First-principles data

With r²SCAN+rVV10, we obtain for WMoS$_4$ (#12) a calculated smallest valence-to-conduction band gap at the same k-point of 1.691 eV. In the lab, WMoS4 (alloy, P63/mmc) shows a smallest direct gap of 1.92 eV (80 K, reflectance).
Calculations on the (010) surface of In3Al2PAs4 (Cm) (8.4 Å film) with HSE03 yield a calculated smallest valence-to-conduction band gap at the same k-point of 1.784 eV.
Calculations on a sheet of GeSb2Se2Te2 (R3m) (1 layer) with r2SCAN meta-GGA yield a calculated smallest valence-to-conduction band gap at the same k-point of 0.889 eV.
Calculations on a freestanding sheet of WMoO$_6$ (#6) (2-layer stack) with HSE06@PBE yield a calculated smallest valence-to-conduction band gap at the same k-point of 3.190 eV.
With DFT-LDA, we obtain for a freestanding sheet of LiInBr$_2$I$_2$ (#10) (2-layer stack) a calculated smallest valence-to-conduction band gap at the same k-point of 1.482 eV.
Calculations on the (100) surface of GaB2N3 (Imm2) (8.2 Å film) with HSE06@PBE yield a calculated smallest valence-to-conduction band gap at the same k-point of 3.764 eV.
With HSE06 hybrid DFT, we obtain for zinc-blende SiGe a calculated smallest valence-to-conduction band gap at the same k-point of 2.184 eV.
With DFT (PBE), we obtain for a (1 0 0)-oriented surface of HfTiO$_4$ (#31) (film 5.8 angstroms in thickness) a calculated smallest valence-to-conduction band gap at the same k-point of 4.124 eV.
Calculations on a freestanding sheet of monoclinic InSe (3-layer stack) with r²SCAN+rVV10 yield a calculated smallest valence-to-conduction band gap at the same k-point of 1.808 eV. Measurements on bulk InSe (rhombohedral, R3m) find a smallest direct gap of 1.35 eV.
Calculations on a (1 0 0)-oriented surface of ThAgPO (#129) (film 4.0 angstroms in thickness) with r2SCAN meta-GGA yield a calculated smallest valence-to-conduction band gap at the same k-point of 0.481 eV.
Calculations on a freestanding sheet of ZrPtS$_2$Se$_2$ (#6) (2-layer stack) with PBE0@PBE yield a calculated smallest valence-to-conduction band gap at the same k-point of 2.210 eV.
Calculations on a (1 1 0)-oriented surface of MgO (#225) (film 8.9 angstroms in thickness) with r2SCAN meta-GGA yield a calculated smallest valence-to-conduction band gap at the same k-point of 2.613 eV. Experiment gives bulk MgO (Fm-3m) a band gap of 7.7 eV (direct, optical).